Task: estimate the MACE-MPA-0 (machine-learned potential) result for hexagonal LuIr (P6$_3$/mmc) (+2.4% uniaxial strain along [0001]) (remark: doubtful: it relaxed to a cell whose proportions differ from the given one's by over 8%).
Answer: volume 21.9 Å³/atom
In experiments on unstrained LuIr (Pm-3m), the volume is 18.50 Å³/atom (diffraction).

Task: estimate the optB88-vdW result for orthorhombic Ta$_2$WVC$_4$ (Amm2).
Answer: volume 10.9 Å³/atom

Q: What does DFT (PBEsol) give for Y6Zn3Al2Ga (Immm)?
A: The volume is 22.2 Å³/atom.

Task: estimate the MACE-MPA-0 (machine-learned potential) result for BaSrZrS4 (P21/m).
Answer: volume 30.4 Å³/atom

Task: estimate the r2SCAN meta-GGA result for monoclinic K$_2$Ga$_2$GeO$_6$ (C2/m) (at 9 GPa).
Answer: volume 11.8 Å³/atom

Task: estimate the DFT (PBEsol) result for monoclinic Sr$_2$Ga$_2$O$_5$ (C2/m).
Answer: volume 13.4 Å³/atom

Q: What does DFT (PBEsol) give for trigonal Sn$_5$Ge$_4$Pb$_3$ (P3m1)?
A: The volume is 32.1 Å³/atom.

Q: What does DFT (PBEsol) give for hexagonal V$_4$InSnC$_2$ (P$\bar{6}$m2)?
A: The volume is 13.0 Å³/atom.

Q: What does PET-OMAD-S (machine-learned potential) give for Al3PAsSb (Cm) (at 0.5 GPa)?
A: The volume is 23.7 Å³/atom.

Task: estimate the PET-OMat-S (machine-learned potential) result for orthorhombic Sc$_4$AsP$_2$Te (Cmmm).
Answer: volume 20.9 Å³/atom

Task: estimate the DFT-LDA result for orthorhombic Cd$_3$SnSe$_2$Te$_2$ (Fmm2).
Answer: volume 25.3 Å³/atom

Task: estimate the MS-B86bl result for cubic ScCdNi$_4$ (F$\bar{4}$3m) (+2% uniaxial strain along [001]).
Answer: volume 13.3 Å³/atom